{"compound": "chalcopyrite magnesium silicon diphosphide", "method": "r2SCAN+rVV10", "mass density [g/cc]": 2.29, "energy relative to competing phases [meV/atom]": -78, "cohesive energy (E_coh) [eV per atom]": 3.95, "measured": "density = 2.296 g/cm³ (chalcopyrite, X-ray)"}
{"compound": "BaMg2RhH8", "space_group": "R-3m", "method": "r2SCAN+rVV10, for the best-conducting or the mean polarisation", "ħω at interband Im ε = 1 (best-conducting or mean polarization) [eV]": 0.55, "first plasmon energy E_p (best-conducting or mean polarisation) [eV]": 1.70}
{"compound": "LaRuH4", "space_group": "Ama2", "method": "r2SCAN+rVV10", "V/N [Å³ per atom]": 10.2}
{"compound": "Ba2TiSiO6", "space_group": "Cm", "method": "r2SCAN+rVV10", "formation energy [eV per atom]": -3.29}
{"compound": "hexagonal cadmium(II) telluride", "method": "DD-RSH-CAM with spin-orbit coupling", "calculated excess of the smallest direct bandgap over the fundamental bandgap at the DD-RSH-CAM level [eV]": 0.00}
{"compound": "LiGe2As3", "space_group": "Cc", "method": "r2SCAN+D4", "electron DOS mass [m0]": 0.37, "smallest splitting between the lowest and next conduction bands near the conduction band minimum [eV]": 0.62, "electron effective mass in the lightest direction [m0]": 0.15, "m*_e along the heaviest axis [m0]": 0.31, "vertical energy gap from the conduction band edge to the next band up [eV]": 0.74, "m*_DOS,h [m0]": 0.52}
{"compound": "VAl3B4", "space_group": "R-3m", "method": "DFT (r2SCAN)", "formation energy [eV per atom]": -0.21}
{"compound": "MgTi5As2O16", "space_group": "Cmmm", "method": "r2SCAN with independent particles and HSE06's gap, where absorption reaches 1 per μm", "remark": "0.57 eV above the gap", "E(α = 1 μm⁻¹) [eV]": 3.85}
{"compound": "NH4CuCl2", "space_group": "I-4", "method": "r2SCAN+D4", "calculated band-gap energy [eV]": 2.23}
{"compound": "B2 TiFe", "method": "DFT (r2SCAN)", "formation energy [eV per atom]": -0.23, "measured": "formation enthalpy = -45 kJ/mol, or -0.233 eV per atom (at 298 K, by solution calorimetry)"}
{"compound": "ordered Ba0.75Ca0.25La2Se4", "space_group": "P-4", "method": "r2SCAN+rVV10", "mass density [g/cc]": 6.03, "energy relative to competing phases [meV/atom]": 6, "cohesive energy (E_coh) [eV per atom]": 5.44}
{"compound": "LiAl(CN2)2", "space_group": "C2/m", "method": "DFT (r2SCAN)", "high-frequency relative permittivity": 3.43, "frequency of the lowest-lying optic mode at the zone centre [cm⁻¹]": 192, "highest zone-centre vibrational frequency including the LO shift [cm⁻¹]": 2311}
{"compound": "zirconium sulfocarbide MAX phase", "space_group": "P63/mmc", "method": "DFT (r2SCAN)", "net magnetic moment μ [μ_B/atom]": 0.00}
{"compound": "CaP2O6", "space_group": "C2/m", "method": "DFT (r2SCAN)", "formation energy [eV per atom]": -2.62, "measured": "CaP2O6 (amorphous): formation enthalpy = -587 kcal/mol, or -2.828 eV/atom (298 K, glassy)"}
{"compound": "LuIn2Al", "space_group": "P4/mmm", "method": "DFT (r2SCAN)", "mass density [g/cc]": 8.23, "cohesive energy (E_coh) [eV per atom]": 3.55, "total DOS at the Fermi energy [per eV per atom]": 0.451}
{"compound": "Ga3SbTe2", "space_group": "P3m1", "method": "r2SCAN+rVV10", "calculated Kane energy at the minimum direct band gap [eV]": 2.28}
{"compound": "Th2N2BrF", "space_group": "R3m", "method": "DFT (r2SCAN)", "net magnetic moment μ [μ_B/atom]": 0.00}
{"compound": "LaThN2I", "space_group": "I4mm", "method": "r2SCAN+rVV10", "mean sound velocity (Debye average) [km/s]": 1.91, "maximum sound velocity over all directions [km/s]": 4.76, "minimum sound velocity over all directions [km/s]": 1.21, "characteristic acoustic impedance of the polycrystalline material [MRayl]": 25.1, "Cahill's glass limit of the phonon thermal conductivity at 300 K [W/m-K]": 0.47}
{"compound": "NbWO2Cl4", "space_group": "P-1", "method": "r2SCAN+rVV10", "V/N [Å³ per atom]": 19.5}
{"compound": "PmTiSbO6", "space_group": "P312", "method": "DFT (r2SCAN)", "remark": "4f moments left out", "net magnetic moment μ [μ_B/atom]": 0.00}
{"compound": "K2BrClF2", "space_group": "Cm", "method": "hybrid DFT (HSE06)", "calculated minimum direct band gap [eV]": 4.43}
{"compound": "KNaLuF5", "space_group": "C2221", "method": "r2SCAN+rVV10", "mass density [g/cc]": 4.76, "cohesive energy (E_coh) [eV per atom]": 5.12}
{"compound": "LiTlSe", "space_group": "Pnma", "method": "hybrid DFT (HSE06)", "V/N [Å³ per atom]": 23.5}
{"compound": "hafnium chloronitride (HfNCl)", "space_group": "Pmmn", "method": "r2SCAN+D4", "remark": "without LO-TO splitting", "highest phonon wavenumber at q = 0 (without LO–TO splitting) [cm⁻¹]": 691, "measured": "HfNCl (R-3m): highest zone-centre phonon = 633 cm⁻¹ (Raman spectroscopy)"}